Compound; Space group; System; expt.; Theory; Remark; Highest zone-center phonon [cm⁻¹]
3R-MoS2; R3m; +2.25% biaxial strain in the (0001) plane; unstrained MoS2 (P63/mmc): highest zone-centre phonon = 470 cm⁻¹ (300 K, infrared reflectivity); GFN1-xTB (tight binding); "doubtful: it relaxed to a cell whose proportions differ from the given one's by over 8%; without LO-TO splitting"; 389